PET-OMat-S (machine-learned potential) predicts that Mo4Ir in I4/m has an elastic constant C44 of 112.6 GPa, a Poisson's ratio (Hill average) of 0.361, a longitudinal speed of sound in a polycrystal of 5.413 km/s, a transverse speed of sound in a polycrystal of 2.523 km/s and an elastic Debye temperature of 338.8 K.
rigid-ion Morse (force field) predicts that Ba2SrSn2O7 in I4/mmm has an elastic constant C44 of 40.17 GPa, a Poisson's ratio (Hill average) of 0.285, a longitudinal speed of sound in a polycrystal of 5.492 km/s, a transverse speed of sound in a polycrystal of 3.012 km/s and an elastic Debye temperature of 404.2 K.
MACE-MPA-0 (machine-learned potential) gives Cd5OS4 in I-4m2 an elastic constant C44 of 21.56 GPa, a Poisson's ratio (Hill average) of 0.384, a longitudinal speed of sound in a polycrystal of 3.968 km/s, a transverse speed of sound in a polycrystal of 1.721 km/s and an elastic Debye temperature of 200.5 K.
MACE-MPA-0 (machine-learned potential) predicts that Sc4NiPd2Zn in R-3m has an elastic constant C44 of 33.19 GPa, a Poisson's ratio (Hill average) of 0.324, a longitudinal speed of sound in a polycrystal of 4.749 km/s, a transverse speed of sound in a polycrystal of 2.421 km/s and an elastic Debye temperature of 309.6 K.
PET-OMat-S (machine-learned potential) gives Ce2S2Te in P-3m1 (on the lattice of Lu2S2Te) an elastic constant C44 of 46.33 GPa, a Poisson's ratio (Hill average) of 0.329, a longitudinal speed of sound in a polycrystal of 4.110 km/s, a transverse speed of sound in a polycrystal of 2.076 km/s and an elastic Debye temperature of 235.9 K.
MACE-MPA-0 (machine-learned potential) gives MnCo5Ga4 in P4/mmm an elastic constant C44 of 115.6 GPa, a Poisson's ratio (Hill average) of 0.285, a longitudinal speed of sound in a polycrystal of 5.740 km/s, a transverse speed of sound in a polycrystal of 3.148 km/s and an elastic Debye temperature of 457.0 K.
SevenNet-0 (machine-learned potential) gives CaBeAsH in P3m1 (on the lattice of CaBePH) an elastic constant C44 of 42.08 GPa, a Poisson's ratio (Hill average) of 0.283, a longitudinal speed of sound in a polycrystal of 5.887 km/s, a transverse speed of sound in a polycrystal of 3.237 km/s and an elastic Debye temperature of 448.2 K.
MACE-MPA-0 (machine-learned potential) predicts that MoCoFe2 in P4/mmm has an elastic constant C44 of 130.6 GPa, a Poisson's ratio (Hill average) of 0.301, a longitudinal speed of sound in a polycrystal of 5.218 km/s, a transverse speed of sound in a polycrystal of 2.784 km/s and an elastic Debye temperature of 408.0 K.
PET-OMat-S (machine-learned potential) gives Cr2VWN4 in P3m1 an elastic constant C44 of 57.84 GPa, a Poisson's ratio (Hill average) of 0.392, a longitudinal speed of sound in a polycrystal of 6.339 km/s, a transverse speed of sound in a polycrystal of 2.670 km/s and an elastic Debye temperature of 411.3 K.
PBEsol predicts that full-Heusler HfNi2Sn in Fm-3m has an elastic constant C44 of 82.36 GPa, a Poisson's ratio (Hill average) of 0.357, a longitudinal speed of sound in a polycrystal of 4.591 km/s, a transverse speed of sound in a polycrystal of 2.166 km/s and an elastic Debye temperature of 294.9 K. In experiments on it, the Debye temperature is 280 K (calorimetric, low-temperature specific heat).
SevenNet-0 (machine-learned potential) predicts that Y3CoInS7 in P63 has an elastic constant C44 of 20.47 GPa, a Poisson's ratio (Hill average) of 0.322, a longitudinal speed of sound in a polycrystal of 4.390 km/s, a transverse speed of sound in a polycrystal of 2.251 km/s and an elastic Debye temperature of 271.2 K.
SevenNet-0 (machine-learned potential) predicts that Ru2AgCu4 in R3m has an elastic constant C44 of 15.99 GPa, a Poisson's ratio (Hill average) of 0.407, a longitudinal speed of sound in a polycrystal of 3.963 km/s, a transverse speed of sound in a polycrystal of 1.569 km/s and an elastic Debye temperature of 222.1 K.
MACE-MPA-0+D3(BJ) (machine-learned potential) gives NaCuBi2O2S2 in P-4m2 an elastic constant C44 of 19.87 GPa, a Poisson's ratio (Hill average) of 0.345, a longitudinal speed of sound in a polycrystal of 4.006 km/s, a transverse speed of sound in a polycrystal of 1.947 km/s and an elastic Debye temperature of 254.2 K.
PET-MAD-S 1.6 (machine-learned potential) gives GaAlNBi in P3m1 an elastic constant C44 of 11.21 GPa and a Poisson's ratio (Hill average) of 0.313.
MACE-MPA-0 (machine-learned potential) predicts that Mg2SrUO6 in R-3 has an elastic constant C44 of 36.14 GPa, a Poisson's ratio (Hill average) of 0.312, a longitudinal speed of sound in a polycrystal of 5.696 km/s, a transverse speed of sound in a polycrystal of 2.979 km/s and an elastic Debye temperature of 408.7 K.
GFN1-xTB (tight binding) gives Ga3AlBAs5 in R3m an elastic constant C44 of 27.42 GPa, a Poisson's ratio (Hill average) of 0.311, a Vickers hardness (empirical estimate) of 4.626 GPa, a longitudinal speed of sound in a polycrystal of 4.803 km/s, a transverse speed of sound in a polycrystal of 2.515 km/s and an elastic Debye temperature of 302.1 K.
PET-MAD-S 1.6 (machine-learned potential) gives InAlAsSb in P4/mmm (on the lattice of InGaAsSb) an elastic constant C44 of 16.33 GPa, a Poisson's ratio (Hill average) of 0.301, a longitudinal speed of sound in a polycrystal of 4.042 km/s, a transverse speed of sound in a polycrystal of 2.155 km/s and an elastic Debye temperature of 249.9 K.
PET-OMat-S (machine-learned potential) gives WCo4Ga3 in P4/mmm an elastic constant C44 of 125.8 GPa, a Poisson's ratio (Hill average) of 0.303, a longitudinal speed of sound in a polycrystal of 5.422 km/s, a transverse speed of sound in a polycrystal of 2.884 km/s and an elastic Debye temperature of 416.4 K.
PBEsol gives TiRuRhTl in F-43m (on the lattice of TiRuRhAl) an elastic constant C44 of 149.4 GPa, a Poisson's ratio (Hill average) of 0.361, a longitudinal speed of sound in a polycrystal of 6.134 km/s, a transverse speed of sound in a polycrystal of 2.861 km/s and an elastic Debye temperature of 401.4 K.
PBEsol predicts that BaRhO6I in P312 has an elastic constant C44 of 36.44 GPa, a Poisson's ratio (Hill average) of 0.323, a longitudinal speed of sound in a polycrystal of 5.168 km/s, a transverse speed of sound in a polycrystal of 2.643 km/s and an elastic Debye temperature of 353.3 K.
rVV10 predicts that Hf2TiV2Se10 in P-3m1 has an elastic constant C44 of 13.56 GPa and a Poisson's ratio (Hill average) of 0.267.
SevenNet-0 (machine-learned potential) predicts that Rb2NaTa3S9 in P-3m1 has an elastic constant C44 of 36.57 GPa, a Poisson's ratio (Hill average) of 0.310, a longitudinal speed of sound in a polycrystal of 4.751 km/s, a transverse speed of sound in a polycrystal of 2.491 km/s and an elastic Debye temperature of 292.8 K.
PET-OMAD-S (machine-learned potential) predicts that Hg3STe2 in P3m1 has an elastic constant C44 of 10.22 GPa, a Poisson's ratio (Hill average) of 0.378, a longitudinal speed of sound in a polycrystal of 2.757 km/s, a transverse speed of sound in a polycrystal of 1.221 km/s and an elastic Debye temperature of 129.9 K.
MACE-MPA-0 (machine-learned potential) gives Y3MnAl3Pb2 in P-62m an elastic constant C44 of 56.91 GPa, a Poisson's ratio (Hill average) of 0.263, a longitudinal speed of sound in a polycrystal of 4.267 km/s, a transverse speed of sound in a polycrystal of 2.418 km/s and an elastic Debye temperature of 282.6 K.
EAM (force field) gives Ti3Fe2Pd in P4/mmm an elastic constant C44 of 89.67 GPa, a Poisson's ratio (Hill average) of 0.370, a longitudinal speed of sound in a polycrystal of 5.297 km/s, a transverse speed of sound in a polycrystal of 2.403 km/s and an elastic Debye temperature of 327.6 K.
MACE-MPA-0 (machine-learned potential) gives InAl4N2P3 in I-4m2 an elastic constant C44 of 49.80 GPa, a Poisson's ratio (Hill average) of 0.344, a Vickers hardness (empirical estimate) of 5.698 GPa, a longitudinal speed of sound in a polycrystal of 6.824 km/s, a transverse speed of sound in a polycrystal of 3.327 km/s and an elastic Debye temperature of 435.0 K.
PET-OMat-S (machine-learned potential) predicts that NbWCo6 in P-3m1 has an elastic constant C44 of 107.8 GPa, a Poisson's ratio (Hill average) of 0.277, a longitudinal speed of sound in a polycrystal of 6.017 km/s, a transverse speed of sound in a polycrystal of 3.343 km/s and an elastic Debye temperature of 487.1 K.
LDA predicts that Ba2SrSb2 in P-3m1 has an elastic constant C44 of 15.33 GPa, a Poisson's ratio (Hill average) of 0.321, a longitudinal speed of sound in a polycrystal of 3.126 km/s, a transverse speed of sound in a polycrystal of 1.606 km/s and an elastic Debye temperature of 157.0 K.
PET-OMat-S (machine-learned potential) gives Na2MgH4 in I4/mmm an elastic constant C44 of 23.62 GPa, a Poisson's ratio (Hill average) of 0.215, a longitudinal speed of sound in a polycrystal of 6.511 km/s, a transverse speed of sound in a polycrystal of 3.925 km/s and an elastic Debye temperature of 556.3 K.
PET-MAD-S 1.6 (machine-learned potential) predicts that Be2Zn3SSe4 in I-4m2 has an elastic constant C44 of 51.63 GPa, a Poisson's ratio (Hill average) of 0.260, a longitudinal speed of sound in a polycrystal of 5.086 km/s, a transverse speed of sound in a polycrystal of 2.899 km/s and an elastic Debye temperature of 354.7 K.
EAM (force field) gives PdPtAu7 in P-31m an elastic constant C44 of 25.97 GPa, a Poisson's ratio (Hill average) of 0.417, a longitudinal speed of sound in a polycrystal of 3.355 km/s, a transverse speed of sound in a polycrystal of 1.264 km/s and an elastic Debye temperature of 167.8 K.
PET-MAD-S 1.6 (machine-learned potential) predicts that LiZn2AlSe4 in I-4 has an elastic constant C44 of 33.56 GPa, a Poisson's ratio (Hill average) of 0.281, a longitudinal speed of sound in a polycrystal of 4.392 km/s, a transverse speed of sound in a polycrystal of 2.422 km/s and an elastic Debye temperature of 283.6 K.